Simulation summary

PBE+D3 run on LaGaO3 (lanthanum gallium oxide) (space group Imma), uniaxially strained by +1.5% along [001] finished: average volume per atom = 12.2 A^3/atom [measured: unstrained LaGaO3 (Pnma): volume 11.78 Å³/atom (diffraction)]
r2SCAN+D3(BJ) run on GeSiBi2Cl2 (space group Pmm2) finished: average volume per atom = 30.6 A^3/atom
SevenNet-l3i5 (machine-learned potential) run on LiSbTi2S6 (space group R3) finished: average volume per atom = 20.1 A^3/atom
GGA-PBE run on Mg2TiHfO6 (space group R3) finished: average volume per atom = 11.2 A^3/atom
GGA-PBEsol run on CuAl2-type chromium diantimonide, treated as non-magnetic finished: average volume per atom = 18.7 A^3/atom [measured: CrSb2 (Pnnm): volume 22.59 Å³/atom (diffraction)]
PET-OMat-S (machine-learned potential) run on PbCdS2 (space group P3m1), under 2 GPa pressure finished: average volume per atom = 29.4 A^3/atom
MACE-MPA-0 (machine-learned potential) run on Ba2ZrTiO6 (space group Pmm2) finished: average volume per atom = 14.5 A^3/atom
PBE+D3(BJ) run on In3GaSe3S (space group P3m1) finished: average volume per atom = 27.4 A^3/atom